First-principles data

Formula & Symmetry & Case & observed & Theory & Result \\
\hline
Be & P6$_3$/mmc, No. 194 & - & bulk modulus = 114 GPa (isotropic) & HSEsol & bulk modulus B$_0$ 126 GPa \\
half-Heusler TiCoSb & F$\bar{4}$3m, No. 216 & - & - & optB86b-vdW & calculated min. direct gap 1.76 eV \\
antifluorite Be$_2$C & - & - & - & MS2 & bulk modulus B$_0$ 212 GPa \\
rock salt SnTe & - & on the r2SCAN structure & band gap = 0.3 eV (NaCl type) & CAM-B3LYP & calculated electronic band gap 2.29 eV \\
vysotskite (PdS) & P42/m & - & formation enthalpy = -75 kJ/mol & r²SCAN+D3 & formation energy per atom -0.47 eV per atom \\
L21-Ni$_2$TiAl & - & - & - & r2SCAN meta-GGA & energy required to separate the solid into free neutral atoms 5.02 eV per atom \\
tetragonal CsPb$_2$Br$_5$ & I4/mcm, No. 140 & - & bulk modulus = 11.5 GPa (tetragonal layered, high-pressure diffraction) & AM05, Reuss's bound, as under hydrostatic pressure & bulk modulus B$_0$ 10 GPa \\
rock salt TiN & Fm$\bar{3}$m, No. 225 & - & volume = 9.51 Å³/atom (diffraction) & PET-OMATPES (a learned potential that was trained on r²SCAN), at its own relaxed structure and not DFT's & volume 9.5 Å³ per atom \\
KAl$_3$(SO$_4$)$_2$(OH)$_6$ & R$\bar{3}$m, No. 166 & - & formation enthalpy = -5169.8 kJ/mol (alunite, 298 K, synthetic, almost stoichiometric) & r²SCAN+D3 & formation energy per atom -2.03 eV per atom \\
praseodymium arsenide PrAs & Fm$\bar{3}$m, No. 225 & - & formation enthalpy = -73.4 kcal/mol (NaCl structure) & vdW-DF3-opt2 & formation energy per atom -1.55 eV per atom \\
potassium molybdenum oxide K$_2$Mo$_2$O$_7$ & P$\bar{1}$, No. 2 & - & - & revPBE+D3 & calculated electronic band gap 3.46 eV \\
B1 AgCl & - & - & band gap = 3.2 eV (rock-salt, 300 K, indirect) & revPBE+D3 & calculated electronic band gap 1.04 eV \\